Computed values

Q: What does GGA-PBE give for hexagonal lanthanum oxide (P$\bar{3}$m1)?
A: The calculated electronic band gap is 3.86 eV.
Experimentally, La2O3 (P-3m1) has a band gap of 5.5 eV (optical edge).

Q: What does SevenNet-0 (machine-learned potential) give for Na2TaNbO6 (Amm2)?
A: The average volume per atom is 17.2 A^3/atom.

Q: What does PET-OMat-S+D3(BJ) (machine-learned potential) give for TaVSe$_{5}$ (Pm) (-1% biaxial strain in the (001) plane)?
A: The average volume per atom is 26.9 A^3/atom.

Q: What does PBE+D2 give for FeVN$_{2}$Br$_{2}$ (P$\bar{6}$m2)?
A: The density of states within about 0.2 eV of the Fermi energy is 0.379 states/eV per atom, the degree of spin polarisation around E$_{F}$ is 55.99 % and the highest spin magnetic moment among all atomic sites is 3.353 μB.

Task: estimate the r2SCAN+rVV10 result for CdIn2GeO6 (P-6m2).
Answer: ΔH$_{f}$ -1.54 eV per atom

Q: What does r²SCAN give for Pt4GeHf (P-6m2)?
A: The density of states within about 0.2 eV of the Fermi energy is 0.490 states/eV per atom.

Q: What does r²SCAN give for MgCdZnO$_{3}$ (P3m1) (-1% biaxial strain in the (11-20) plane)?
A: The strain energy per atom is 2.113 meV atom⁻¹ and the direction-averaged in-plane stress σ$_{ip}$ (positive for tension) is -3.048 GPa.

Task: estimate the r²SCAN result for GeSn$_{5}$N$_{8}$ (F$\bar{4}$3m).
Answer: calculated E$_{g}$ (direct) 0.804 eV

Q: What does GGA-PBEsol give for Mn5Co4Ni (P4/mmm) (remark: doubtful)?
A: The ΔH$_{f}$ is 0.03 eV per atom.

Q: What does HSE06@PBE give for HfPtS$_{2}$Se$_{2}$ (Pm) (-3% uniaxial strain along [010])?
A: The calculated electronic band gap is 0.83 eV.

Task: estimate the PBEsol0 result for Al$_{7}$N$_{2}$P$_{3}$As$_{2}$ (Cm).
Answer: calculated electronic band gap 2.24 eV

Q: What does PBE0@PBE give for SnPbSi$_{2}$O$_{8}$ (Imm2) (at 5 GPa)?
A: The calculated electronic band gap is 3.94 eV.

Task: estimate the GGA-PBEsol result for TiO$_{2}$ (titanium dioxide) (Fd$\bar{3}$m) (+2.4% biaxial strain in the (001) plane).
Answer: mass density 1.811 g cm⁻³, mean nearest-neighbour distance 1.813 Å, shortest O–neighbor distance in the first coordination shell 1.813 Å, maximum distance from O to its first-shell neighbors 1.813 Å and (001) out-of-plane strain -3.817 %
In experiments on unstrained TiO2 (tetragonal), the density is 4.24 g/cm³ (X-ray).

Q: What does GGA-PBE give for karelianite (vanadium sesquioxide) (+1% uniaxial strain along [1-100])?
A: The density of states within about 0.2 eV of the Fermi energy is 0.949 states/eV per atom, the highest spin magnetic moment among all atomic sites is 1.090 μB, the strain energy per atom is 0.583 meV atom⁻¹ and the σ$_{uniaxial}$ (tensile > 0) is 1.923 GPa.
Measurements on unstrained V2O3 (R-3c) find an ordered moment of 1.2 μB (for V).

Task: estimate the LDA result for NbMoS$_{4}$ (P$\bar{6}$m2).
Answer: average volume per atom 17.5 A^3/atom

Task: estimate the WC result for a nanosheet of LaNbSe$_{6}$.
Answer: density of states within about 0.2 eV of the Fermi energy 0.307 states/eV per atom